Ir-Cu-Al compound IrCuAl4 [I422, #97] / SevenNet-0 (machine-learned potential) / second-order elastic constant C44: 8.43 GPa / polycrystalline Poisson's ratio ν (Hill average): 0.452 / polycrystalline P-wave velocity: 4.353 km/s / vt (polycrystal): 1.291 km/s / elastic-constant Debye temperature TD: 176.3 K
Cd2Zn3S3Te2 [R3m, #160] / Stillinger-Weber (force field) / second-order elastic constant C44: 27.21 GPa
Zn3Si2GeP6 [P31m, #157] / SevenNet-l3i5 (machine-learned potential) / second-order elastic constant C44: 25.06 GPa / largest normal-mode wavenumber at the simulation cell's Brillouin-zone center: 431.1 cm⁻¹ / polycrystalline Poisson's ratio ν (Hill average): 0.317 / polycrystalline P-wave velocity: 5.147 km/s / vt (polycrystal): 2.665 km/s / elastic-constant Debye temperature TD: 327.1 K
K2O [P-3] / SevenNet-0 (machine-learned potential) / second-order elastic constant C44: 5.82 GPa
InBP2 [R3m, #160] / PET-MAD-S 1.6 (machine-learned potential) / second-order elastic constant C44: 49.13 GPa
GaAlTeO6 [P-421m, #113] / SevenNet-l3i5 (machine-learned potential) / second-order elastic constant C44: 111.7 GPa
BaSrZr2O6 (barium strontium zirconium oxide) [I-42m, #121] / rigid-ion Morse (force field) / second-order elastic constant C44: 77.80 GPa / polycrystalline Poisson's ratio ν (Hill average): 0.244 / polycrystalline P-wave velocity: 7.080 km/s / vt (polycrystal): 4.121 km/s / elastic-constant Debye temperature TD: 558.0 K
Si5CGe4 [R3m] / MACE-MPA-0 (machine-learned potential) / second-order elastic constant C44: 35.20 GPa / polycrystalline Poisson's ratio ν (Hill average): 0.294 / empirically predicted hardness HV: 5.692 GPa / polycrystalline P-wave velocity: 5.864 km/s / vt (polycrystal): 3.166 km/s / elastic-constant Debye temperature TD: 390.5 K
alpha-Al2O3 [R-3c, #167] / MACE-MPA-0 (machine-learned potential) / second-order elastic constant C44: 131.8 GPa / polycrystalline Poisson's ratio ν (Hill average): 0.243 / polycrystalline P-wave velocity: 10.46 km/s / vt (polycrystal): 6.091 km/s / elastic-constant Debye temperature TD: 976.8 K [lab value: C44 = 147.4 GPa (α), Poisson's ratio = 0.26 (hexagonal, ceramic), longitudinal speed of sound = 11.15 km/s (corundum), transverse speed of sound = 6.402 km/s (α-Al2O3, 298 K, Hill average of single-crystal constants, ultrasonic pulse), Debye temperature = 1034 K (corundum)]
InGaSc2O6 (indium gallium scandium oxide) [R3, #146] / MACE-MPA-0 (machine-learned potential) / second-order elastic constant C44: 66.60 GPa / largest normal-mode wavenumber at the simulation cell's Brillouin-zone center: 612.4 cm⁻¹ / polycrystalline Poisson's ratio ν (Hill average): 0.309 / polycrystalline P-wave velocity: 7.006 km/s / vt (polycrystal): 3.684 km/s / elastic-constant Debye temperature TD: 539.1 K
CdZn5S3Se3 [P3m1] / MACE-MPA-0+D3(BJ) (machine-learned potential) / second-order elastic constant C44: 20.22 GPa / polycrystalline Poisson's ratio ν (Hill average): 0.335
TaSiC2 [R3m, #160] / PET-MAD-S 1.6 (machine-learned potential) / second-order elastic constant C44: 78.88 GPa
WP2 (tungsten phosphide) [P-6m2, #187] / DFT (PBEsol) / second-order elastic constant C44: 85.20 GPa / polycrystalline Poisson's ratio ν (Hill average): 0.276 / polycrystalline P-wave velocity: 5.699 km/s / vt (polycrystal): 3.168 km/s / elastic-constant Debye temperature TD: 415.4 K [lab value: WP2 (orthorhombic Cmc2_1, Cmc21): Debye temperature = 564 K (single crystal, calorimetric, heat capacity)]
Ni-Ag-Al compound NiAgAl2 [R3m, #160] / EAM (force field) (remark: doubtful: it relaxed to a cell whose proportions differ from the given one's by over 8%) / second-order elastic constant C44: 32.55 GPa / polycrystalline Poisson's ratio ν (Hill average): 0.348 / polycrystalline P-wave velocity: 5.127 km/s / vt (polycrystal): 2.475 km/s / elastic-constant Debye temperature TD: 332.2 K
ScAlO3 (scandium aluminum oxide) [R3c, #161] / SevenNet-l3i5 (machine-learned potential) / second-order elastic constant C44: 95.62 GPa / polycrystalline Poisson's ratio ν (Hill average): 0.279 / polycrystalline P-wave velocity: 8.885 km/s / vt (polycrystal): 4.920 km/s / elastic-constant Debye temperature TD: 756.2 K [lab value: ScAlO3 (perovskite, Pnma): longitudinal speed of sound = 10.08 km/s (isotropic aggregate), transverse speed of sound = 5.72 km/s (isotropic aggregate value)]
Co2Ni2Cu [R-3m] / EAM (force field) / second-order elastic constant C44: 60.54 GPa / polycrystalline Poisson's ratio ν (Hill average): 0.311 / polycrystalline P-wave velocity: 5.408 km/s / vt (polycrystal): 2.834 km/s / elastic-constant Debye temperature TD: 422.3 K